DFT results

Q: What does r2SCAN meta-GGA give for AcCdIn2 (Pnma)?
A: The compression modulus is 52 GPa.

Task: estimate the r2SCAN meta-GGA result for a (100)-oriented Y3Ni4P4 surface (Immm).
Answer: r2SCAN molecular adsorption energy of NH3 -1.04 eV

Q: What does HSE06 hybrid DFT give for MnPdO4 (P2_1/c)?
A: The theoretical minimum vertical gap between the valence and conduction bands is 1.52 eV.

Task: estimate the HSE06 hybrid DFT result for BaBi2O4 (C2/m).
Answer: formation energy of the most stable exchange antisite pair 1.46 eV

Task: estimate the the study of adsorption in BEEF-vdW (on RPBE's structures) result for the (023) surface of HfTa2N4 (Cmcm).
Answer: BEEF-vdW error estimate for E_ads(H) 0.09 eV

Q: What does r2SCAN meta-GGA give for In3Te2 (P-3m1)?
A: The shear modulus is 4 GPa and the Young's modulus is 11 GPa.

Task: estimate the r²SCAN+rVV10 result for Na2HgSiTe4 (I-42m).
Answer: formation energy -0.52 eV atom⁻¹

Q: What does DFT (PBEsol) give for a (211)-oriented A15 Nb3Os surface?
A: The surface energy is 3.01 J/m2.

Q: What does r²SCAN+rVV10 give for NaAlPo2 (Ibam) (spin-unpolarized)?
A: The mean atomic volume is 31.1 Å3/atom.

Task: estimate the r2SCAN meta-GGA result for La3B6C2N (C2/m).
Answer: formation energy -0.68 eV atom⁻¹

Task: estimate the r2SCAN meta-GGA result for a (111)-oriented bismuth dioxide surface (C2/c).
Answer: surface energy 0.90 J/m2

Task: estimate the derived from HSE06, and from the study of doping limits (r²SCAN, against HSE06's band edges) result for ordered Mg0.75Cd0.25O (Pmn2_1).
Answer: Fermi energy range ΔEF between the two doping limits 4.43 eV

Task: estimate the r2SCAN meta-GGA result for Ti7Ta8VC16 (P-1).
Answer: mean atomic volume 10.6 Å3/atom

Q: What does r²SCAN+rVV10 give for Ba4Pd (P2/m)?
A: The compression modulus is 11 GPa.

Q: What does r2SCAN meta-GGA give for Au2Al2Sn (P63/mmc)?
A: The formation energy is -0.33 eV atom⁻¹.

Q: What does r2SCAN meta-GGA give for Li2AuSn (F-43m)?
A: The D_calc is 8.05 g/cc, the energy relative to the most stable decomposition products is -56 meV/atom, the cohesion energy is 3.01 eV atom⁻¹ and the Fermi-level density of states is 0.24 per eV per atom.

Task: estimate the r2SCAN meta-GGA result for Hf2Ir (Fd-3m).
Answer: theoretical E_gap 0.00 eV

Task: estimate the r2SCAN meta-GGA result for the (110) surface of Co2CrAl (Fm-3m) (remark: on (110), N next to Co and Cr, H to Co).
Answer: Ea(NH3* dissociation, r2SCAN) 0.79 eV and ETS for NH3 dissociation in r2SCAN -0.374 eV

Q: What does DD-RSH-CAM with spin-orbit coupling give for Ga2TeSe2 (I4_1md)?
A: The theoretical DD-RSH-CAM Eg(min. direct) − Eg(fundamental) is 0.11 eV.

Task: estimate the r²SCAN+rVV10 result for the (0001) surface of Sn4P2S (R-3m).
Answer: surface energy 0.42 J/m2

Q: What does an estimate of Ce³⁺'s light (r²SCAN+U ΔSCF and a learned potential's force constants, scaled to measurement) give for La9Al5S21 (P63)?
A: The predicted energy of the 5d–4f luminescence of Ce³⁺ is 2.50 eV.

Q: What does r2SCAN meta-GGA give for Pd3Cu (I4/mmm)?
A: The mean atomic volume is 14.2 Å3/atom.

Task: estimate the r2SCAN meta-GGA result for Ag2ZnIn2S5 (I-42d).
Answer: electronic contribution to the dielectric constant from r2SCAN 6.40

Q: What does r²SCAN+U give for La2NiMnO6 (P21/c)?
A: The D_calc is 6.93 g/cc and the energy relative to the most stable decomposition products is -49 meV/atom.